DFT results

Cd4P2I3 in Pbca by HSE06 → V/N 29.7 Å^3/atom [expt.: volume = 28.83 Å³/atom (diffraction)]
zinc indium telluride (ZnIn2Te4) in I-4, tetragonal by r2SCAN → calculated energy band gap 1.33 eV [expt.: band gap = 1.4 eV (indirect, photoconductivity)]
Tl3AsS4 fangite by optB86b-vdW → E_form -0.32 eV atom⁻¹
orthorhombic elemental iodine, using the r2SCAN-rVV10 relaxed structure by G0W0@HSE06 → calculated smallest valence-to-conduction band separation at the same k-point 2.55 eV [expt.: band gap = 1.3 eV]